Simulation summary

## lanthanum molybdenum oxide (La6MoO12) (#148), P = 4 GPa
vdW-DF-cx results
calculated band gap: 2.47 eV

## tin dioxide (#4)
N12 results
remark: doubtful: this method may have relaxed the cell to another structure than the given one
volume: 24.0 Å³ per atom
observed: SnO2 (P42/mnm): volume 11.92 Å³/atom (diffraction)

## SrNbNO2 (Ima2)
optB88-vdW results
remark: doubtful: it includes the strain energy of another functional's geometry
energy of formation: -2.72 eV per atom

## MgZnSe2 (P-4m2), +2.25% biaxial strain in the (001) plane
DD-RSH-CAM results
calculated band gap: 3.22 eV

## Ta2FeCoCu4 (Cmmm)
HSE06 results
volume: 12.6 Å³ per atom

## niobium nickel silicide (NbNi2Si2) (#139)
N12 results
density of states within about 0.2 eV of the Fermi level: 0.518 states/eV per atom

## copper gallium oxide (#122)
PBEsol results
density of states within about 0.2 eV of the Fermi level: 0.521 states/eV per atom
energy relative to the P63/mmc structure: 175.4 meV/atom

## 4H-tin disulfide
evGW0@r2SCAN results
calculated band gap: 2.41 eV
observed: band gap 2.22 eV (4-layer polytype, optical absorption)

## ordered Sr2.5Ca1.5RuN4 (#1)
r2SCAN results
remark: doubtful: the cell and its end members may not have kept one structure
energy of mixing from Ca4RuN4 and Sr4RuN4 in the P-1 structure: 1.098 meV/atom

## ordered Cd0.25Hg0.75Se0.25Te0.75 (#160)
r2SCAN+rVV10 results
remark: doubtful: it includes the strain energy of another functional's geometry
energy of formation: -0.26 eV per atom

## In2Ga3NAs4 (R3m), +2% biaxial strain in the (0001) plane
r2SCAN+rVV10 results
calculated band gap: 0.00 eV

## HgZn2SeTe2 (#156)
PET-MAD-S 1.6 (machine-learned potential) results
elastic constant C44: 18.23 GPa
Poisson's ratio (Hill average): 0.319
longitudinal speed of sound in a polycrystal: 3.334 km/s
transverse speed of sound in a polycrystal: 1.719 km/s
elastic Debye temperature: 187.1 K